Simulation summary

When ordered Ga0.75Al0.25N (R3m) (ε_[11-20] = +0.8%, uniaxial) is calculated with hybrid DFT (HSE06) (remark: without LO-TO splitting), the highest-frequency Γ mode without LO–TO splitting is 793 cm⁻¹.

We ran DFT (PBEsol) on SrGeS2 (R-3m) and found that its average volume per atom is 23 Å³/atom.

We ran DFT (r2SCAN) on Nb2VMn3 (P4/mmm) (+3% biaxial strain in the (110) plane) and found that its out-of-plane strain ε_⊥ for the (110) orientation is -2.774 %.

We ran DFT (PBEsol) on spinel Fe2PbO4 (remark: not the ground state; doubtful: two programs disagree under PBEsol) and found that its density of states within about 0.4 eV of the Fermi energy is 0.726 states/eV per atom.

We ran hybrid DFT (HSE06) on Ag2GaBSSe3 (P1) and found that its calculated minimum direct band gap is 2.195 eV.

We ran PET-OMAD-S+D3(BJ) (machine-learned potential) on GeS2 (germanium disulfide) (P2_1/c) (constrained to the SiS2 lattice) (remark: without LO-TO splitting) and found that its highest-frequency Γ mode without LO–TO splitting is 429 cm⁻¹.

When Y2AsN (P4/mmm) (at 10 GPa) is calculated with DFT (r2SCAN), the minimum optical phonon frequency ω_min at the Γ point (imaginary modes negative) is -157.2 cm⁻¹.

We ran HSE06+D3(BJ) on Hf2GeS4Se2 (Cm) (constrained to the Hf2ZrS4Se2 lattice) and found that its calculated E_gap is 0.7 eV.

When cesium silver bromide (CsAgBr2) (P4/nmm) is calculated with DFT (PBEsol) (remark: without LO-TO splitting), the highest-frequency Γ mode without LO–TO splitting is 164 cm⁻¹.

We ran DFT (r2SCAN) on scheelite-type barium tungstate (I4_1/a) (biaxially strained by +3% in the (001) plane) and found that its minimum optical phonon frequency ω_min at the Γ point (imaginary modes negative) is 68.61 cm⁻¹, its orientationally averaged electronic relative permittivity ε_r,∞ is 3.217, its long-wavelength index of refraction (isotropic average) is 1.794 and its extraordinary minus ordinary refractive index is -0.001. In experiments on unstrained BaWO4 (I41/a), the refractive index is 1.84.

When half-Heusler MgPtSb (F-43m) is calculated with hybrid DFT (HSE06), the minimum optical phonon frequency ω_min at the Γ point (imaginary modes negative) is 138.5 cm⁻¹.

When CsK2AsO4 (I-42m) (at a pressure of 2.5 GPa) is calculated with MACE-MPA-0 (machine-learned potential), the average volume per atom is 20 Å³/atom.